First-principles data

MnGa in Cmcm was studied in HISS (remark: without LO-TO splitting), where its top optical phonon equals 222 cm-1. Zn2HfO4 in Cmmm was studied in MACE-MPA-0 (machine-learned potential), where its lowest optical phonon at the zone centre (negative if imaginary) equals 72.32 cm⁻¹. Within DFT (r2SCAN), scheelite-type calcium molybdate in I4_1/a is found to have a highest zone-centre vibration of the computed cell of 894.8 cm⁻¹. Within DFT (PBEsol), B2NP in P-4m2 is found to have a shear modulus (Hill average) of 214.8 GPa, a Young's modulus (Hill average) of 492.4 GPa, an elastic constant C11 of 517.1 GPa, an elastic constant C12 of 39.20 GPa and an elastic constant C13 of 118.7 GPa. Within DFT (PBEsol), marcasite-type OsAs2 is found to have a volume of 16.8 Å³/atom. Experiment gives OsAs2 (Pnnm) a volume of 16.82 Å³/atom (diffraction). Within DFT-LDA, MgAu2Al in P4/mmm is found to have a density of states within about 0.2 eV of the Fermi level of 0.254 states/eV per atom and a mean Fermi velocity of 12.38 10⁵ m/s. Sc2HfZn6 in P6/mmm was studied in MS-PBEl (remark: doubtful: it includes the strain energy of another functional's geometry), where its energy of formation equals -0.34 eV/atom. LaAg2GaS4 in I-4 was studied in hybrid DFT (HSE06), where its energy of formation equals -1.01 eV/atom. Mg5S3SeTe in Imm2 was studied in hybrid DFT (HSE06), where its calculated band gap equals 2.53 eV. In2Se2S in Cm was studied in HSE06+D3(BJ) (remark: without LO-TO splitting), where its top optical phonon equals 316 cm-1. Within DFT-LDA, HfZr2 in P6/mmm is found to have a lowest optical phonon at the zone centre (negative if imaginary) of 84.84 cm⁻¹. Within BLYP, NbMo2SiC4 in P3m1 (remark: doubtful: it includes the strain energy of another functional's geometry) is found to have an energy of formation of 0.01 eV/atom. AgInSiS4 in I-4 was studied in DFT (r2SCAN), where its hole mass (harmonic mean over directions) equals 1.091 m_e. WMnMoAl in F-43m (using the WMnFeAl cell parameters) was studied in hybrid DFT (HSE06), where its net moment equals 0.51 μB/atom. Within DFT (r2SCAN), PtS in P42/m (+0.75% biaxial strain in the (001) plane) is found to have an energy relative to the unstrained cell of 1.526 meV/atom and a mean in-plane stress, positive in tension of 1.883 GPa. yttrium pyrogermanate (Y2Ge2O7) in C2/m (ε_biax = +2% in the (001) plane, all other strains zero) was studied in G0W0+BSE, where its refractive index at 589 nm with excitons equals 1.873. In experiments on unstrained Y2Ge2O7 (P41212), the refractive index is 1.84.